trigonal In3NAs2 [P3m1] ((10-10) in-plane biaxial strain of -2%) was studied in SCAN, where its calculated VBM–CBM gap equals 0.00 eV.
Within hybrid DFT (HSE06), orthorhombic Zn2SSe [Pmc21] is found to have a calculated VBM–CBM gap of 2.88 eV.
Within B3LYP, CdAl2Te4 [P-42m] is found to have a calculated VBM–CBM gap of 2.55 eV.
Within optB88-vdW, BaSrBiI [R3m] is found to have a calculated VBM–CBM gap of 1.00 eV.
orthorhombic AgMn3Ca2Ge4 [C222] was studied in PBEsol+DMFT, where its calculated VBM–CBM gap equals 0.00 eV.
Within r2SCAN+rVV10, tetragonal Pd2TiHf3 [P4mm] is found to have a calculated VBM–CBM gap of 0.00 eV.
Within HSE12, monoclinic YLa2O3 [C2/m] is found to have a calculated VBM–CBM gap of 0.00 eV.
Within GW (G0W0 from r2SCAN), tetragonal Be4Na4AsP3 [I4mm] (under 9 GPa) is found to have a calculated VBM–CBM gap of 2.52 eV.
tetragonal Pb4SSe2Te [P4/mmm] ((001) in-plane biaxial strain of +0.5%) was studied in ωB97X, where its calculated VBM–CBM gap equals 4.28 eV.
Within B1WC, trigonal Mg2Cs2Si2O7 [P-31m] is found to have a calculated VBM–CBM gap of 6.07 eV.
Within TM, tetragonal AlB4N5 [I-4] ((001) in-plane biaxial strain of +3%) is found to have a calculated VBM–CBM gap of 3.51 eV.
ScInAl2N4 [C2/m] (+1.6% biaxial strain in the (100) plane) was studied in evGW@r2SCAN, where its calculated VBM–CBM gap equals 3.65 eV.
Within hybrid DFT (HSE06), tetragonal MnHf2 [I4/mmm] (at the lattice parameters of Ta2Mn) is found to have a calculated VBM–CBM gap of 0.00 eV.
Within hybrid DFT (HSE06), rhombohedral MgCN2 [R-3m] ((11-20) in-plane biaxial strain of +2%) is found to have a calculated VBM–CBM gap of 4.85 eV.
Within LC-ωPBE, orthorhombic Pb6SSe3Te2 [Pmm2] is found to have a calculated VBM–CBM gap of 5.01 eV.
LuScB2O6 [R-3] was studied in CAM-B3LYP, where its calculated VBM–CBM gap equals 9.96 eV.
rhombohedral PtSSe [R-3m] was studied in sX-LDA (remark: doubtful: the gap is so narrow that the bands may be crossed or inverted), where its calculated VBM–CBM gap equals 0.14 eV.
ZnSnF6 [R-3] was studied in DFT (r2SCAN), where its calculated VBM–CBM gap equals 4.65 eV.
Within DFT (r2SCAN), rhombohedral Al2GaB2P5 [R3m] is found to have a calculated VBM–CBM gap of 1.04 eV.
orthorhombic InZn2NO2 [Cmc21] (at the lattice parameters of Zn2GaNO2) was studied in DFT (LDA), where its calculated VBM–CBM gap equals 0.60 eV.
Hf3ZrC2N2 [P4/mmm] was studied in DFT (r2SCAN), where its calculated VBM–CBM gap equals 0.00 eV.
rhombohedral AgBa2Sb [R3m] was studied in TPSS, where its calculated VBM–CBM gap equals 0.58 eV.
Within HISS+SOC, rock-salt SnTe (uniaxial [110] strain of +3%, laterally clamped) is found to have a calculated VBM–CBM gap of 0.00 eV. Experiment gives unstrained SnTe (rock-salt, Fm-3m) a band gap of 0.3 eV (0 K, direct).
trigonal ZrMg2N2 [P-3m1] was studied in DFT (r2SCAN), where its calculated VBM–CBM gap equals 0.00 eV.
Within BLYP, hexagonal GaV2N [P63/mmc] is found to have a calculated VBM–CBM gap of 0.00 eV.
fluorite-type HgF2 was studied in hybrid DFT (HSE06), where its calculated VBM–CBM gap equals 2.87 eV.
rhombohedral MoSTe [R3m] ((0001) in-plane biaxial strain of +2%) was studied in evGW0@r2SCAN (remark: doubtful: the step to a band edge, which was taken from another method's bands, may not hold here), where its calculated VBM–CBM gap equals 0.69 eV.
Cu2SnGeP4 [I-4] was studied in hybrid DFT (HSE06), where its calculated VBM–CBM gap equals 0.00 eV.
rhombohedral AlInPAs [R3m] ((0001) in-plane biaxial strain of +1%) was studied in hybrid DFT (HSE06), where its calculated VBM–CBM gap equals 1.97 eV.
Within vdW-DF2, In3GaAs4 [P-4m2] is found to have a calculated VBM–CBM gap of 0.00 eV. In experiments on In0.75Ga0.25As (alloy, F-43m), the band gap is 0.57 eV (12 K, band-to-band photoluminescence peak).
K2NaAuO [P4/mmm] was studied in r2SCANh, where its calculated VBM–CBM gap equals 1.67 eV.
Within PBE0, beta-SeO2 [Pmc21] (-0.8% biaxial strain in the (001) plane) is found to have a calculated VBM–CBM gap of 6.00 eV.